Computed values

Within DFT-PBE, trigonal Y<sub>6</sub>Cu<sub>3</sub>Si<sub>7</sub>Br<sub>2</sub> (space group P3m1) is found to have a density of 4.60 g/cm³, an energy above competing phases of 44 meV/atom, a cohesive energy of 4.78 eV/atom and a states at Fermi level of 0.32 per eV per atom.
tetragonal CsAuBrCl<sub>2</sub> (space group I4/mmm) was studied in r2SCAN+rVV10, where its formation energy equals -1.21 eV/atom.
Within DFT-r2SCAN, rhombohedral Ca<sub>2</sub>Rh<sub>3</sub>Ga (space group R-3m) is found to have a volume of 17.7 Å³/atom.
Within DFT-PBE, hexagonal RbPrSe<sub>2</sub> (space group P6<sub>3</sub>/mmc) (remark: 4f moments left out) is found to have a net magnetic moment of 0.00 μB/atom.
Within r2SCANh, hexagonal KAc<sub>3</sub>SnS<sub>7</sub> (space group P6<sub>3</sub>) is found to have a calculated band gap of 3.31 eV.
Li2PtSb (space group F-43m) was studied in DFT-r2SCAN, where its density equals 8.75 g/cm³, its energy above competing phases equals -20 meV/atom, its cohesive energy equals 3.58 eV/atom and its states at Fermi level equals 0.30 per eV per atom.
Within DFT-HSE06, P2S2I4 (space group C2/m) is found to have a calculated band gap of 2.19 eV.
CsPbInSe3 (space group Cmcm) was studied in r2SCAN+rVV10, where its net magnetic moment equals 0.00 μB/atom.
orthorhombic MnPt<sub>3</sub>O<sub>4</sub> (space group Cmmm) was studied in r2SCAN+U, where its volume equals 13.1 Å³/atom.
monoclinic RaPtO<sub>3</sub> (space group C2/m) was studied in vdW-DF3-opt2, where its density equals 9.70 g/cm³.
orthorhombic CsNi<sub>8</sub>Bi<sub>8</sub> (space group Cmmm) was studied in r2SCAN+rVV10, where its net magnetic moment equals 0.00 μB/atom.
Within DFT-HSE06, tetragonal CsNaS (space group P4/nmm) is found to have a volume of 30.5 Å³/atom. In experiments on CsNaS (P4/nmm), the volume is 30.43 Å³/atom (diffraction).
trigonal Mg<sub>5</sub>CdBi<sub>4</sub> (space group P3m1) was studied in DFT-r2SCAN, where its formation energy equals -0.26 eV/atom.
Within PET-OMat, Reuss's bound at 300 K (on a structure that the potential relaxed and DFT didn't), trigonal MnFeBe<sub>4</sub> (space group P-3m1) is found to have a Reuss bulk modulus at 300 K by a learned potential of 147 GPa.
Within r2SCAN+rVV10, orthorhombic Zn<sub>2</sub>ThSe<sub>4</sub> (space group Cccm) is found to have a Debye mean of the sound speeds of 2.53 km/s, a highest sound speed in any direction of 4.30 km/s, a lowest sound speed in any direction of 1.88 km/s, an acoustic impedance of a polycrystal of 27.8 MRayl and a least lattice thermal conductivity at 300 K by Cahill's model of 0.55 W/(m K).
tetragonal Na<sub>2</sub>CdCl<sub>4</sub> (space group P-4) was studied in r2SCAN+rVV10, where its net magnetic moment equals 0.00 μB/atom.
Within the RPA on formation and cohesion (on PBEsol's orbitals), YCu2As2 (space group P-3m1) (remark: from grey As) is found to have a formation energy by the RPA of -0.68 eV per atom.
monoclinic Si<sub>2</sub>H<sub>5</sub>O(OH) (space group Cc) was studied in r2SCAN+D4, where its density equals 1.38 g/cm³.
Within DFT-HSE06, tetragonal Ba<sub>2</sub>CaMg<sub>3</sub>P<sub>4</sub> (space group P4<sub>2</sub>/mcm) is found to have a calculated least direct gap of 1.72 eV.
Within DFT-r2SCAN, CrTiF5 (space group C2/c) is found to have a calculated band gap of 0.59 eV.
Within LDA against the same mixture, tetragonal TaPO<sub>2</sub>N<sub>2</sub> (space group I4<sub>1</sub>md) (compare: mixture) is found to have an energy in LDA above the mixture of its competing phases of 12 meV per atom.
Within PBEsol, from the elastic constants, orthorhombic TaNbN (space group Pca2<sub>1</sub>) is found to have a longitudinal sound speed of a polycrystal of 6.39 km/s, a shear sound speed of a polycrystal of 3.57 km/s and a Debye temperature from the elastic constants of 501 K.
orthorhombic RbLaF<sub>4</sub> (space group Pnma) was studied in DFT-HSE06, where its net magnetic moment equals 0.00 μB/atom.
trigonal PbMg(TeO<sub>3</sub>)<sub>2</sub> (space group P-3m1) was studied in DFT-HSE06, where its calculated least direct gap equals 3.63 eV.